Bi₂TiFeO₆ (space group Amm2) / WC / magnetic moment 0.40 μB per atom
ScInN₂ (space group C2/m), (001) in-plane biaxial strain of +1.6%, no out-of-plane cell relaxation / PET-OMAD-S (machine-learned potential) / strain-induced change in total energy 8.256 meV per atom / mean in-plane stress σ_∥ (positive = tensile) 6.764 GPa
NbWS2Se2 (space group P-6m2), at 0.5 GPa / PBE+D3(BJ) / relative volume change -0.956 %
ZnHgI₄ (space group P4̄m2) / vdW-DF2 / formation energy per atom -0.83 eV per atom
LiYF₂I₂ (space group R3m) / PBE+D3(BJ) (remark: without LO-TO splitting) / top zone-centre optical mode 557 cm^-1
PtNi₃Al₄ (space group P4/mmm) / AM05 (remark: doubtful: it includes the strain energy of another functional's geometry) / formation energy per atom -0.71 eV per atom
Bi₂Al₄O₉ (space group Pbam), +6.75% shear deformation between [001] and [010] / PET-OMat-S+D3(BJ) (machine-learned potential) / strain-induced change in total energy 14.01 meV per atom / shear stress σ_s 5.477 GPa
InAlO3 (space group Pm-3m), on the lattice of YAlO3 / DFT (r2SCAN) / average DOS within approximately ±0.2 eV of the Fermi level 0.187 states/eV per atom
Au3Cl2Br (space group I4/mmm) / DFT-PBE (remark: without LO-TO splitting) / top zone-centre optical mode 160 cm^-1
Ba₂NF (space group P3̄m1), biaxial ε_∥ = +3%, (0001) plane / DFT-PBE / conduction-band effective mass 0.32 mₑ
Ru (ruthenium metal), biaxial ε_∥ = -0.8%, (101̄0) plane / PET-OMat-S (machine-learned potential) / lowest Γ-point phonon frequency excluding acoustic modes (imaginary reported as negative) 195.2 cm^-1
BaCaZr₂O₆ (space group P4/mmm) / DFT-PBE / length of lattice vector a 4.187 angstrom / cell parameter along the c axis 8.370 angstrom / ρ 5.159 g/cm3 / average nearest-neighbor distance 2.250 angstrom / shortest O–neighbor distance in the first coordination shell 2.044 angstrom / longest O bond length in the first coordination shell 2.141 angstrom
AgIn4AuSn4 (space group C2), +1.6% biaxial strain in the (010) plane / DFT-PBEsol / longest Ag bond length in the first coordination shell 2.890 angstrom / (010) out-of-plane strain -2.291 %
TiTa (space group Cmmm), +3% uniaxial strain along [100], other dimensions held / DFT-PBE / computed bandgap energy 0.00 eV
CaCH2S3Cl (space group C2/m) / DFT-PBEsol / mean first-shell distance ⟨R⟩ for the S site 1.527 angstrom
La₂NCl₃ (space group Ibam), biaxial ε_∥ = +0.5%, (001) plane / DFT-PBEsol / strain-induced change in total energy 0.274 meV per atom / mean in-plane stress σ_∥ (positive = tensile) 0.462 GPa
BePbAs2 (space group R3m), -3.6% uniaxial strain along [11-20] / PET-OMAD-S (machine-learned potential) / mean atomic volume 22.6 A^3/atom
As2InB3N6 (space group P3m1), at 8 GPa / GFN1-xTB (tight binding) / average DOS within approximately ±0.4 eV of the Fermi level 0.368 states/eV per atom
hcp nickel (space group P6₃/mmc), biaxial ε_∥ = -2.4%, (112̄0) plane / DFT-PBE / magnetic moment 0.63 μB per atom; vs experiment: unstrained Ni (fcc, Fm-3m): saturation moment per atom = 0.6 μB
BaVSe₃ (space group P6₃/mmc), collinear AFM, moments changing sign from one (0001) plane to the next / optB88-vdW / magnetic moment 0.00 μB per atom
Mg₅HgO₆ (space group P2/m) / MS2 (remark: doubtful: it includes the strain energy of another functional's geometry) / formation energy per atom -2.36 eV per atom
GdScFe₄ (space group F4̄3m) / MACE-MPA-0 (machine-learned potential) (remark: not the ground state) / bulk modulus 106 GPa
CoCl2, sheet, +1.2% biaxial strain in its plane / MACE-MPA-0 (machine-learned potential) / lowest Γ-point phonon frequency excluding acoustic modes (imaginary reported as negative) 141.9 cm^-1
SnPtS₄ (space group P3m1) / PBE+D3(BJ) (remark: without LO-TO splitting) / top zone-centre optical mode 353 cm^-1
RuCuGa₄ (space group Pmmm), biaxial ε_∥ = -0.75%, (001) plane / DFT (LDA) / average DOS within approximately ±0.2 eV of the Fermi level 0.348 states/eV per atom / strain-induced change in total energy 1.054 meV per atom / mean in-plane stress σ_∥ (positive = tensile) -1.467 GPa
GaP (gallium(III) phosphide), under uniaxial strain of -2% in the [110] direction / PBE+D3 / hole eff. mass (directional harmonic avg.) 0.221 mₑ / strain-induced change in total energy 3.640 meV per atom / σ_uniaxial (tensile > 0) -2.791 GPa; vs experiment: unstrained GaP (F-43m): hole mass = 0.67 m_e (300 K)
rock-salt NaBr (space group Fm-3m) / DFT-PBEsol (remark: without LO-TO splitting) / top zone-centre optical mode 136 cm^-1; vs experiment: NaBr (Fm-3m): highest zone-centre phonon = 135 cm⁻¹ (film, far-infrared transmission)
W₃MoO₁₂ (space group P4/mmm) / DFT-PBE (remark: doubtful: the gap is so narrow that the bands may be crossed or inverted) / computed bandgap energy 0.14 eV
NbBSi₂ (space group R3m), biaxial ε_∥ = +1.5%, (0001) plane / PET-OMAD-S (machine-learned potential) / mean atomic volume 13.6 A^3/atom
Nb₃Mo₃PtAl (space group Pmm2), under uniaxial strain of -3% in the [100] direction / DFT-PBE / computed bandgap energy 0.00 eV
MgZnSe2 (space group R3m) / DFT-PBE / ρ 4.069 g/cm3 / average nearest-neighbor distance 2.512 angstrom / length of lattice vector a 4.146 angstrom / cell parameter along the c axis 20.37 angstrom / ⟨d⟩ from the Se site to its 4 NNs 2.542 angstrom
PdNi₃Ge₂Si₂ (space group Pm), biaxial ε_∥ = +0.75%, (010) plane / DFT-PBE / longest Pd bond length in the first coordination shell 2.940 angstrom / (010) out-of-plane strain -1.076 %